First-principles data

Crystal & Symmetry & Case & Theory & Remark & Heat of formation [eV atom⁻¹] & observed \\
\hline
In$_{3}$Li$_{5}$O$_{4}$ & No. 12 & - & PBE & - & -1.1 & - \\
Pb2HfNbO6 & Fm-3m & - & SCAN & - & -2.4 & - \\
YLuTa2O8 & C2 & - & WC & doubtful: it includes the strain energy of another functional's geometry & -3.4 & - \\
Co2Pd11Al5 & C2/m & - & PBE & - & -0.6 & - \\
KBiTi2O6 & Amm2 & - & PBE & - & -2.4 & - \\
In$_{2}$GaAlSb$_{4}$ & No. 42 & - & PBE & - & -0.1 & - \\
Zr4CoCu & I422 & - & MACE-MPA-0 (machine-learned potential) & - & -0.2 & - \\
PdIrGeSi & No. 31 & - & PBEsol & doubtful: it includes the strain energy of another functional's geometry & -0.6 & - \\
wurtzite magnesium selenide & - & - & LDA & - & -1.3 & MgSe (phase not stated): formation enthalpy -272.9 kJ/mol \\
Cd3BeZnSeTe4 & C222 & - & r2SCAN & - & -0.6 & - \\
Sr2ZrTiO6 & P4/mmm & - & PBEsol & - & -3.3 & - \\
RbIn$_{3}$Se$_{2}$ & No. 191 & - & PBE & - & -0.3 & - \\
ScBN$_{2}$ & No. 8 & - & r2SCAN+D3(BJ)+SOC & doubtful: it includes the strain energy of another functional's geometry & -0.9 & - \\
Fe$_{3}$CoNi$_{8}$ & No. 47 & - & PBEsol & - & -0.1 & - \\
B$_{3}$As$_{2}$Sb & No. 9 & - & PET-MAD-S 1.6 (machine-learned potential) & - & 0.1 & - \\
FeMn2 & P-3m1 & - & MS2 & doubtful: it includes the strain energy of another functional's geometry & 0.3 & - \\
BST 50/50 & No. 25 & - & r2SCAN+rVV10 & - & -3.5 & - \\
palladinite (palladous oxide) & - & - & PBE & - & -0.5 & formation enthalpy -116 kJ/mol, or -0.599 eV/atom (298 K, Kubaschewski thermochemical tables) \\
TiW3Al2C2 & P-3m1 & P-3m1 order with 17% unlike pairs & MACE-MPA-0 (machine-learned potential) & - & -0.3 & - \\
PbSiGe2 & P3m1 & - & MACE-MPA-0 (machine-learned potential) & - & 0.2 & - \\
vanadium(V) sulfide & No. 59 & - & PBE & - & -0.5 & - \\
AgCuAl$_{4}$ & No. 65 & - & PET-OMat-S (machine-learned potential) & - & 0.1 & - \\
Hf$_{3}$Nb$_{3}$CrN$_{7}$ & No. 8 & - & PBE & doubtful: it includes the strain energy of another functional's geometry & -1.4 & - \\
GeBiSbS$_{4}$ & No. 119 & - & PET-OMAD-S (machine-learned potential) & - & -0.2 & - \\